{"formula": "austenite Mn₂NiGa", "xc": "DFT-HSE06", "net magnetic moment [μB per atom]": 2.25}
{"formula": "SrMn2NAs", "sg": "Cmcm", "case": "on the lattice of CaMn2NAs", "xc": "DFT-PBEsol", "net magnetic moment [μB per atom]": 0.00}
{"formula": "titanium aluminum germanide (TiAlGe)", "sg": "P6̄2m", "case": "same cell size and shape as ScAlGe", "xc": "rSCAN", "net magnetic moment [μB per atom]": 0.24}
{"formula": "NbReSeTe₃", "sg": "P3m1", "xc": "DFT-HSE06", "net magnetic moment [μB per atom]": 0.00}
{"formula": "lanthanum rhodium bismuth oxide (LaRhBiO₆)", "sg": "P312", "xc": "PBEsol+U", "net magnetic moment [μB per atom]": 0.12}
{"formula": "Ba₂MnTeO₆", "sg": "Fm3̄m", "case": "biaxial ε∥ = +1.5%, (001) plane", "xc": "DFT-HSE06", "remark": "not the ground state", "net magnetic moment [μB per atom]": 0.50}
{"formula": "Zr2VRe", "sg": "R-3m", "xc": "DFT-HSE06", "net magnetic moment [μB per atom]": 0.00}
{"formula": "Co-Pt compound CoPt₈", "sg": "I4/mmm", "case": "under 15 GPa", "xc": "HSEsol", "net magnetic moment [μB per atom]": 0.48}
{"formula": "Heusler MnCo₂Si", "sg": "Fm3̄m", "case": "biaxial ε∥ = +4.5%, (110) plane", "xc": "v2-sregTM", "net magnetic moment [μB per atom]": 1.25, "experiment": "unstrained MnCo2Si (Heusler L2_1, Fm-3m): saturation moment per atom = 1.25 μB (low temperature magnetometry)"}
{"formula": "iridium tungsten oxide (IrWO₅)", "sg": "I4mm", "xc": "DFT (LDA)", "remark": "doubtful: a missing or small moment may come from starting with too little spin, or none", "net magnetic moment [μB per atom]": 0.00}
{"formula": "gamma′-Ni3Al", "sg": "Pm-3m", "case": "+3.6% biaxial strain in the (110) plane, other dimensions held", "xc": "WC", "remark": "doubtful: the smearing may have much effect on the result", "net magnetic moment [μB per atom]": 0.17, "experiment": "unstrained Ni3Al (L12, Pm-3m): saturation moment per atom = 0.0575 μB"}
{"formula": "SrFeOsO6", "sg": "P312", "xc": "PBEsol+U+SOC", "remark": "doubtful", "net magnetic moment [μB per atom]": 0.14}